Calculated properties

A sheet of HfMnPTe₂ was studied in RPBE, where its theoretical bandgap energy equals 0.0 eV.

Within LDA (VWN), elpasolite Cs2LiYCl6 in Fm-3m is found to have a theoretical bandgap energy of 4.7 eV. In the lab, it shows a band gap of 7.5 eV (estimate from optical spectroscopy).

Within r²SCAN, orthorhombic CrLuO₃ (remark: not the ground state) is found to have a theoretical bandgap energy of 2.2 eV.

Within GGA-PBEsol, MnLaO₃ in No. 148 (remark: not the ground state) is found to have a theoretical bandgap energy of 0.0 eV. When MnLaO3 (perovskite, Pnma) is measured, the band gap is 1.1 eV (optical measurements).